Calculated properties

At the PBEsol, Reuss's bound at 300 K level, CaTaN2 (R-3m) shows a Reuss-averaged bulk modulus at room temperature (PBEsol) of 204.3 GPa.
At the PBEsol, Reuss's bound at 300 K level, Tm2CoIn8 (P4/mmm) shows a Reuss-averaged bulk modulus at room temperature (PBEsol) of 68.0 GPa.
At the PBEsol, Reuss's bound at 300 K level, fergusonite lanthanum orthoniobate shows a Reuss-averaged bulk modulus at room temperature (PBEsol) of 109.0 GPa. Measurements on LaNbO4 (C2/c) find a bulk modulus of 111 GPa.
According to PBEsol, Reuss's bound at 300 K, FeCo7 (Fm-3m) has a Reuss-averaged bulk modulus at room temperature (PBEsol) of 223.0 GPa.
At the PBEsol, Reuss's bound at 300 K level, CrZn5 (Cmmm) shows a Reuss-averaged bulk modulus at room temperature (PBEsol) of 91.0 GPa.
At the PBEsol, Reuss's bound at 300 K level, TlGaTe2 (I4/mcm) shows a Reuss-averaged bulk modulus at room temperature (PBEsol) of 24.5 GPa.
At the PBEsol, Reuss's bound at 300 K level, MoCoSi (Pnma) shows a Reuss-averaged bulk modulus at room temperature (PBEsol) of 253.9 GPa.
At the PBEsol, Reuss's bound at 300 K level, Sc7Si2Te2 (Imm2) shows a Reuss-averaged bulk modulus at room temperature (PBEsol) of 77.6 GPa.
According to PBEsol, Reuss's bound at 300 K, spinel zinc chromite has a Reuss-averaged bulk modulus at room temperature (PBEsol) of 189.8 GPa. In experiments on it, the bulk modulus is 183.1 GPa (spinel).